PbSnO<sub>3</sub> (space group R-3)
functional: r2SCAN+rVV10
lattice thermal conductivity along a at 300 K by the Boltzmann equation in r2SCAN: 11.88 W/(m K)
lattice thermal conductivity along b at 300 K by the Boltzmann equation in r2SCAN: 11.88 W/(m K)
lattice thermal conductivity along c at 300 K by the Boltzmann equation in r2SCAN: 1.87 W/(m K)
free path beyond which half of the heat is carried at 300 K by the Boltzmann equation in r2SCAN: 62.7 nm
mean lattice thermal conductivity with one isotope of each element at 300 K by the Boltzmann equation in r2SCAN: 8.60 W/(m K)
share of the heat-carrying phonons' scattering that is by four-phonon collisions at 300 K by the Boltzmann equation in r2SCAN: 4.5 %

wurtzite CdS (space group P6<sub>3</sub>mc)
functional: r2SCAN+rVV10
lattice thermal conductivity along a at 300 K by the Boltzmann equation in r2SCAN: 10.42 W/(m K)
lattice thermal conductivity along b at 300 K by the Boltzmann equation in r2SCAN: 10.42 W/(m K)
lattice thermal conductivity along c at 300 K by the Boltzmann equation in r2SCAN: 11.28 W/(m K)
free path beyond which half of the heat is carried at 300 K by the Boltzmann equation in r2SCAN: 89.6 nm
mean lattice thermal conductivity with one isotope of each element at 300 K by the Boltzmann equation in r2SCAN: 11.14 W/(m K)
share of the heat-carrying phonons' scattering that is by four-phonon collisions in r2SCAN with dispersion forces at 300 K: 38.4 %
measured: thermal conductivity 14 W/(m K) (greenockite, in the basal plane), thermal conductivity 20 W/(m K) (along c, 300 K)

wurtzite AlN
functional: r²SCAN
lattice thermal conductivity along a at 300 K by the Boltzmann equation in r2SCAN: 341.69 W/(m K)
lattice thermal conductivity along b at 300 K by the Boltzmann equation in r2SCAN: 341.69 W/(m K)
lattice thermal conductivity along c at 300 K by the Boltzmann equation in r2SCAN: 308.55 W/(m K)
free path beyond which half of the heat is carried at 300 K by the Boltzmann equation in r2SCAN: 262.0 nm
mean lattice thermal conductivity with one isotope of each element at 300 K by the Boltzmann equation in r2SCAN: 330.96 W/(m K)
share of the heat-carrying phonons' scattering that is by four-phonon collisions at 300 K by the Boltzmann equation in r2SCAN: 2.0 %
measured: thermal conductivity 285 W/(m K) (hexagonal), thermal conductivity 2.85 W/(cm K) (wurtzite, 300 K, highest measured value)

HoHBr<sub>2</sub> (space group P6<sub>3</sub>/mmc)
functional: r2SCAN+rVV10
lattice thermal conductivity along a at 300 K by the Boltzmann equation in r2SCAN: 14.03 W/(m K)
lattice thermal conductivity along b at 300 K by the Boltzmann equation in r2SCAN: 14.03 W/(m K)
lattice thermal conductivity along c at 300 K by the Boltzmann equation in r2SCAN: 1.04 W/(m K)
free path beyond which half of the heat is carried at 300 K by the Boltzmann equation in r2SCAN: 43.0 nm
mean lattice thermal conductivity with one isotope of each element at 300 K by the Boltzmann equation in r2SCAN: 9.85 W/(m K)
share of the heat-carrying phonons' scattering that is by four-phonon collisions at 300 K by the Boltzmann equation in r2SCAN: 7.0 %

Mg2Ga2SeS4 (space group P-3m1)
functional: r2SCAN+rVV10
lattice thermal conductivity along a at 300 K by the Boltzmann equation in r2SCAN: 13.13 W/(m K)
lattice thermal conductivity along b at 300 K by the Boltzmann equation in r2SCAN: 13.13 W/(m K)
lattice thermal conductivity along c at 300 K by the Boltzmann equation in r2SCAN: 1.46 W/(m K)
free path beyond which half of the heat is carried at 300 K by the Boltzmann equation in r2SCAN: 43.5 nm
mean lattice thermal conductivity with one isotope of each element at 300 K by the Boltzmann equation in r2SCAN: 9.47 W/(m K)
share of the heat-carrying phonons' scattering that is by four-phonon collisions at 300 K by the Boltzmann equation in r2SCAN: 6.2 %

CdAl<sub>4</sub>As<sub>4</sub>Se (space group R3m)
functional: r2SCAN+rVV10
lattice thermal conductivity along a at 300 K by the Boltzmann equation in r2SCAN: 20.89 W/(m K)
lattice thermal conductivity along b at 300 K by the Boltzmann equation in r2SCAN: 20.89 W/(m K)
lattice thermal conductivity along c at 300 K by the Boltzmann equation in r2SCAN: 5.32 W/(m K)
free path beyond which half of the heat is carried at 300 K by the Boltzmann equation in r2SCAN: 74.1 nm
mean lattice thermal conductivity with one isotope of each element at 300 K by the Boltzmann equation in r2SCAN: 15.83 W/(m K)
share of the heat-carrying phonons' scattering that is by four-phonon collisions at 300 K by the Boltzmann equation in r2SCAN: 16.0 %

Ga<sub>4</sub>GeSb<sub>2</sub>Se (space group I-42m)
functional: r2SCAN+rVV10
lattice thermal conductivity along a at 300 K by the Boltzmann equation in r2SCAN: 10.08 W/(m K)
lattice thermal conductivity along b at 300 K by the Boltzmann equation in r2SCAN: 10.08 W/(m K)
lattice thermal conductivity along c at 300 K by the Boltzmann equation in r2SCAN: 9.41 W/(m K)
free path beyond which half of the heat is carried at 300 K by the Boltzmann equation in r2SCAN: 100.2 nm
mean lattice thermal conductivity with one isotope of each element at 300 K by the Boltzmann equation in r2SCAN: 10.03 W/(m K)
share of the heat-carrying phonons' scattering that is by four-phonon collisions in r2SCAN with dispersion forces at 300 K: 11.2 %

AgMg<sub>2</sub>GaSe<sub>4</sub> (space group I-42m)
functional: r²SCAN
lattice thermal conductivity along a at 300 K by the Boltzmann equation in r2SCAN: 2.61 W/(m K)
lattice thermal conductivity along b at 300 K by the Boltzmann equation in r2SCAN: 2.61 W/(m K)
lattice thermal conductivity along c at 300 K by the Boltzmann equation in r2SCAN: 2.44 W/(m K)
free path beyond which half of the heat is carried at 300 K by the Boltzmann equation in r2SCAN: 66.6 nm
mean lattice thermal conductivity with one isotope of each element at 300 K by the Boltzmann equation in r2SCAN: 2.60 W/(m K)
share of the heat-carrying phonons' scattering that is by four-phonon collisions at 300 K by the Boltzmann equation in r2SCAN: 22.7 %

SnP<sub>2</sub>Se<sub>3</sub>S<sub>3</sub> (space group R3)
functional: r2SCAN+rVV10
lattice thermal conductivity along a at 300 K by the Boltzmann equation in r2SCAN: 4.37 W/(m K)
lattice thermal conductivity along b at 300 K by the Boltzmann equation in r2SCAN: 4.37 W/(m K)
lattice thermal conductivity along c at 300 K by the Boltzmann equation in r2SCAN: 1.21 W/(m K)
free path beyond which half of the heat is carried at 300 K by the Boltzmann equation in r2SCAN: 71.0 nm
mean lattice thermal conductivity with one isotope of each element at 300 K by the Boltzmann equation in r2SCAN: 3.37 W/(m K)
share of the heat-carrying phonons' scattering that is by four-phonon collisions at 300 K by the Boltzmann equation in r2SCAN: 8.4 %

rock-salt PbTe (space group Fm-3m)
functional: r2SCAN+rVV10
lattice thermal conductivity along a at 300 K by the Boltzmann equation in r2SCAN: 1.86 W/(m K)
lattice thermal conductivity along b at 300 K by the Boltzmann equation in r2SCAN: 1.86 W/(m K)
lattice thermal conductivity along c at 300 K by the Boltzmann equation in r2SCAN: 1.86 W/(m K)
free path beyond which half of the heat is carried at 300 K by the Boltzmann equation in r2SCAN: 5.3 nm
mean lattice thermal conductivity with one isotope of each element at 300 K by the Boltzmann equation in r2SCAN: 1.87 W/(m K)
share of the heat-carrying phonons' scattering that is by four-phonon collisions at 300 K by the Boltzmann equation in r2SCAN: 20.0 %
measured: thermal conductivity 2.5 W/(m K) (300 K)

zinc-blende MgTe
functional: r²SCAN
lattice thermal conductivity along a at 300 K by the Boltzmann equation in r2SCAN: 18.13 W/(m K)
lattice thermal conductivity along b at 300 K by the Boltzmann equation in r2SCAN: 18.13 W/(m K)
lattice thermal conductivity along c at 300 K by the Boltzmann equation in r2SCAN: 18.13 W/(m K)
free path beyond which half of the heat is carried at 300 K by the Boltzmann equation in r2SCAN: 122.3 nm
mean lattice thermal conductivity with one isotope of each element at 300 K by the Boltzmann equation in r2SCAN: 19.22 W/(m K)
share of the heat-carrying phonons' scattering that is by four-phonon collisions at 300 K by the Boltzmann equation in r2SCAN: 19.0 %

X1-Lu<sub>2</sub>SiO<sub>5</sub>
functional: r²SCAN
lattice thermal conductivity along a at 300 K by the Boltzmann equation in r2SCAN: 2.96 W/(m K)
lattice thermal conductivity along b at 300 K by the Boltzmann equation in r2SCAN: 4.35 W/(m K)
lattice thermal conductivity along c at 300 K by the Boltzmann equation in r2SCAN: 3.66 W/(m K)
free path beyond which half of the heat is carried at 300 K by the Boltzmann equation in r2SCAN: 41.3 nm
mean lattice thermal conductivity with one isotope of each element at 300 K by the Boltzmann equation in r2SCAN: 3.60 W/(m K)
share of the heat-carrying phonons' scattering that is by four-phonon collisions at 300 K by the Boltzmann equation in r2SCAN: 8.2 %
measured: Lu2SiO5 (monoclinic C, C2/c): thermal conductivity 5.3 W/(m K) (single crystal); Lu2SiO5 (monoclinic, C2/c): thermal conductivity 4.9 W/(m K) (single crystal, 303 K, undoped)

MgCdTeSe (space group R3m)
functional: r2SCAN+rVV10
lattice thermal conductivity along a at 300 K by the Boltzmann equation in r2SCAN: 7.05 W/(m K)
lattice thermal conductivity along b at 300 K by the Boltzmann equation in r2SCAN: 7.05 W/(m K)
lattice thermal conductivity along c at 300 K by the Boltzmann equation in r2SCAN: 5.53 W/(m K)
free path beyond which half of the heat is carried at 300 K by the Boltzmann equation in r2SCAN: 48.6 nm
mean lattice thermal conductivity with one isotope of each element at 300 K by the Boltzmann equation in r2SCAN: 6.73 W/(m K)
share of the heat-carrying phonons' scattering that is by four-phonon collisions at 300 K by the Boltzmann equation in r2SCAN: 24.3 %

ordered In<sub>1.5</sub>Ga<sub>0.5</sub>O<sub>3</sub> (space group R-3)
functional: r²SCAN
lattice thermal conductivity along a at 300 K by the Boltzmann equation in r2SCAN: 12.47 W/(m K)
lattice thermal conductivity along b at 300 K by the Boltzmann equation in r2SCAN: 12.47 W/(m K)
lattice thermal conductivity along c at 300 K by the Boltzmann equation in r2SCAN: 10.46 W/(m K)
free path beyond which half of the heat is carried at 300 K by the Boltzmann equation in r2SCAN: 112.3 nm
mean lattice thermal conductivity with one isotope of each element at 300 K by the Boltzmann equation in r2SCAN: 11.82 W/(m K)
share of the heat-carrying phonons' scattering that is by four-phonon collisions at 300 K by the Boltzmann equation in r2SCAN: 3.0 %

CaZr(BO<sub>3</sub>)<sub>2</sub> (space group R-3)
functional: r²SCAN
lattice thermal conductivity along a at 300 K by the Boltzmann equation in r2SCAN: 7.94 W/(m K)
lattice thermal conductivity along b at 300 K by the Boltzmann equation in r2SCAN: 7.94 W/(m K)
lattice thermal conductivity along c at 300 K by the Boltzmann equation in r2SCAN: 5.11 W/(m K)
free path beyond which half of the heat is carried at 300 K by the Boltzmann equation in r2SCAN: 23.6 nm
mean lattice thermal conductivity with one isotope of each element at 300 K by the Boltzmann equation in r2SCAN: 7.14 W/(m K)
share of the heat-carrying phonons' scattering that is by four-phonon collisions at 300 K by the Boltzmann equation in r2SCAN: 5.3 %

fluorcaphite (SrCa<sub>4</sub>(PO<sub>4</sub>)<sub>3</sub>F)
functional: r²SCAN
lattice thermal conductivity along a at 300 K by the Boltzmann equation in r2SCAN: 1.37 W/(m K)
lattice thermal conductivity along b at 300 K by the Boltzmann equation in r2SCAN: 1.37 W/(m K)
lattice thermal conductivity along c at 300 K by the Boltzmann equation in r2SCAN: 1.66 W/(m K)
free path beyond which half of the heat is carried at 300 K by the Boltzmann equation in r2SCAN: 7.6 nm
mean lattice thermal conductivity with one isotope of each element at 300 K by the Boltzmann equation in r2SCAN: 1.48 W/(m K)
share of the heat-carrying phonons' scattering that is by four-phonon collisions at 300 K by the Boltzmann equation in r2SCAN: 22.3 %